We ran LDA on TiZnGa (space group P63/mmc) and found that its volume is 14.4 Å³ per atom.
We ran r²SCAN on AuCdTi2 (space group No. 11) ((4,4) superlattice) and found that its volume is 17.7 Å³ per atom.
We ran PET-OMAD-S (machine-learned potential) on Al2Ca2Ga2GeSn (space group No. 65) ((1,1) superlattice) and found that its volume is 20.3 Å³ per atom.
When GeNi6Si (space group No. 225) ((1,1) superlattice) is calculated with LAK, the volume is 11.2 Å³ per atom.
We ran PET-MAD-S 1.6 (machine-learned potential) on AsHfV2 (space group No. 63) and found that its volume is 15.8 Å³ per atom.
When Al4CoFe3 (space group No. 123) is calculated with GGA-PBEsol, the volume is 11.4 Å³ per atom.
When AgLi4 (space group No. 87) is calculated with GGA-PBEsol, the volume is 16.7 Å³ per atom.
We ran GGA-PBEsol on Co4Ir (space group No. 12) and found that its volume is 11.2 Å³ per atom.
We ran HSE06+D3 on ZrTiCl4Br4 (space group P-1) (2 + 2 superlattice) and found that its volume is 30.8 Å³ per atom.
When SnSb (space group Pmma) (1 + 1 superlattice) is calculated with HSE06, the volume is 28.0 Å³ per atom. In the lab, SnSb (Fm-3m) shows a volume of 28.79 Å³/atom (diffraction).
We ran r²SCAN on YS2 (space group Immm) and found that its volume is 22.7 Å³ per atom.
We ran AM05 on As2CuLa2Ni (space group No. 187) and found that its volume is 20.4 Å³ per atom.
We ran GGA-PBEsol on CuMnNaSe2 (space group No. 156) and found that its volume is 20.3 Å³ per atom.
When CeCoGeH (space group No. 129) is calculated with GGA-PBEsol, the volume is 14.1 Å³ per atom. As measured, it has a volume of 15.78 Å³/atom (diffraction).
We ran GGA-PBEsol on Cd2Ti4SiC (space group P2/c) (2 + 2 superlattice) and found that its volume is 16.5 Å³ per atom.
We ran PET-OMat-S (machine-learned potential) on Nb2NiPt (space group Pmm2) (1 + 1 superlattice) and found that its volume is 15.6 Å³ per atom.
When AsBiPb2Rb2 (space group No. 156) is calculated with TM, the volume is 37.9 Å³ per atom.
When GeRu2SiZr (space group No. 59) ((2,2) superlattice) is calculated with GGA-PBEsol, the volume is 15.8 Å³ per atom.
We ran MACE-MPA-0 (machine-learned potential) on Au3NbZn2 (space group No. 123) and found that its volume is 16.6 Å³ per atom.
When CuFePd2 (space group No. 123) is calculated with EAM (force field), the volume is 13.4 Å³ per atom.
When KNaCu2Se2 (space group P-3m1) is calculated with r²SCAN, the volume is 22.0 Å³ per atom.
We ran HSE06 on AsPRu3 (space group No. 164) ((2,2) superlattice) and found that its volume is 14.2 Å³ per atom.
When Pd2AlCu (space group P4/mmm) (1 + 1 superlattice) is calculated with SevenNet-0 (machine-learned potential), the volume is 13.9 Å³ per atom.
We ran r²SCAN on CoNiPtSi3 (space group No. 160) and found that its volume is 13.5 Å³ per atom.